DFT results

tetragonal titanium(IV) selenide (TiSe2) in P4_2/nmc, no. 137 | r2SCAN | density 5.317 g/cm³ | mean distance to the nearest neighbour 2.550 Å | lattice constant a 4.452 Å | lattice constant c 6.485 Å | mean distance from the Se site to its 2 nearest neighbours 2.550 Å [measured: TiSe2 (hexagonal, P-3m1): density = 5.26 g/cm³]
orthorhombic GeSi3O8 in Immm, no. 71, uniaxially strained by -4.5% along [010] | PBEsol | volume 7.9 Å³ per atom
L10 NiFe in P4/mmm, no. 123, Cmmm symmetry prior to relaxation | PBE | net magnetic moment 1.63 μB per atom [measured: NiFe (alloy, Fm-3m): saturation moment per atom = 1.64 μB (magnetic induction)]
trigonal MoVS2Te2 in P3m1, no. 156, uniaxially strained by +1.5% along [1-100] | HSE06 | largest spin moment on one atom 1.065 μB
cubic LiGaC in F-43m, no. 216 | BLYP | formation energy 0.04 eV per atom
cubic BaCa3 in Fm-3m, no. 225 | r2SCAN | longitudinal speed of sound in a polycrystal 3.187 km/s | transverse speed of sound in a polycrystal 1.793 km/s | elastic Debye temperature 164.4 K
monoclinic GaB5N4P2 in Cm, no. 8 | HSE06@PBE | calculated smallest direct gap 2.403 eV
tetragonal HfZr3O8 in P-4m2, no. 115, +3.6% strain along the [001] axis, no transverse cell relaxation | HSE06@PBE | calculated smallest direct gap 6.234 eV
tetragonal RuNiAl2 in P4/mmm, no. 123, under biaxial strain of +1% in the (110) plane | PBE | density of states within about 0.2 eV of the Fermi level 0.356 states/eV per atom | mean Fermi velocity 5.243 10⁵ m/s
tetragonal PdAu in I4/mmm, no. 139 | SCAN (remark: doubtful: it includes the strain energy of another functional's geometry) | formation energy -0.08 eV per atom
orthorhombic HfTi2VO8 in Cmmm, no. 65, under biaxial strain of +1.6% in the (010) plane, other dimensions fixed | LDA | mean distance to the nearest neighbour 1.944 Å | shortest distance from V to its first shell of neighbours 1.909 Å | longest distance from V to its first shell of neighbours 1.964 Å
tetragonal BaSrHf2O6 in P4/mmm, no. 123, at a pressure of 3 GPa | HSE06@PBE | calculated band gap 5.43 eV
orthorhombic TiSi3O8 in Cmmm, no. 65, under biaxial strain of -1.6% in the (100) plane | PBEsol | calculated band gap 1.86 eV
In3Ga2AlN6 in P3m1 | PET-OMat-S (machine-learned potential) (remark: without LO-TO splitting) | highest zone-center phonon frequency 724 cm⁻¹
orthorhombic GaAl4P5 in Imm2, no. 44, at a pressure of 0.5 GPa | PBEsol | volume 20.3 Å³ per atom
trigonal LaYAl2O6 in P-3m1, no. 164 | MACE-MPA-0+D3(BJ) (machine-learned potential) | volume 12.6 Å³ per atom
ScAl3O6 in P-3m1 | PBEsol | lattice constant a 3.116 Å | lattice constant c 11.58 Å | density 3.785 g/cm³ | mean distance to the nearest neighbour 1.893 Å | shortest distance from Al to its first shell of neighbours 1.799 Å | longest distance from Al to its first shell of neighbours 2.017 Å
hexagonal In2B2N3P in P-6m2, no. 187 | r2SCAN+rVV10 (remark: doubtful) | density of states within about 0.2 eV of the Fermi level 0.335 states/eV per atom
hexagonal Ag4InBi in P-6m2, no. 187 | PBEsol | volume 20.2 Å³ per atom
monoclinic WNbTe4 in P2_1/m, no. 11 | PBE+D3(BJ) | density 8.808 g/cm³ | mean distance to the nearest neighbour 2.767 Å | lattice constant a 6.457 Å | lattice constant b 3.489 Å | lattice constant c 13.21 Å | β of the conventional cell 94.11 °
NbMoSe4, two-dimensional crystal | LDA (VWN) | density of states within about 0.2 eV of the Fermi level 0.674 states/eV per atom
orthorhombic CsCuO2 in Cmcm, no. 63, under biaxial strain of -0.75% in the (001) plane | PBE (remark: doubtful) | hole mass (harmonic mean over directions) 3.387 m_e
aluminium nitride (AlN), under biaxial strain of -1% in the (0001) plane | HSE06@PBE | calculated band gap 5.61 eV [measured: unstrained AlN (wurtzite, P63mc): band gap = 6.2 eV (300 K, direct)]
rhombohedral Sb in R-3m, +2% biaxial strain in the (0001) plane | PBEsol | volume 30.5 Å³ per atom [measured: unstrained Sb (R-3m): volume = 29.96 Å³/atom (4 K, diffraction)]
orthorhombic PbGe9 in Imm2, no. 44, uniaxially strained by -4.5% along [100] | LAK | density of states within about 0.2 eV of the Fermi level 0.062 states/eV per atom
monoclinic PtCo3Ge2Si2 in Pm, no. 6 | PET-OMat-S (machine-learned potential) | lowest optical phonon at the zone centre (negative if imaginary) 91.60 cm⁻¹
trigonal InAl2As3 in P3m1, no. 156 | PBEsol | hole mass (harmonic mean over directions) 0.157 m_e | shear modulus (Hill average) 34.34 GPa | Young's modulus (Hill average) 87.79 GPa | elastic constant C11 118.1 GPa | elastic constant C12 42.87 GPa
tetragonal cobaltous oxide (CoO) in P4_2/mmc, no. 131 | WC | volume 9.2 Å³ per atom [measured: CoO (Fm-3m): volume = 9.71 Å³/atom (diffraction)]
tetragonal Cs2MgH2F2 in I4/mmm, no. 139, uniaxially strained by -1.5% along [001] | PBEsol | volume 18.3 Å³ per atom
orthorhombic K2SbNbO6 in Pmm2, no. 25 | PET-OMat-S (machine-learned potential) | volume 13.3 Å³ per atom
monoclinic CoS2O5 in C2/c, no. 15 | r2SCAN | calculated gap between filled and empty bands at the mesh's k-points, which can be wider than the band gap (0 if under 0.1 eV) 1.72 eV
tetragonal BaMoS4 in I4_1/a, no. 88 | PBEsol (remark: without LO-TO splitting) | highest zone-center phonon frequency 492 cm⁻¹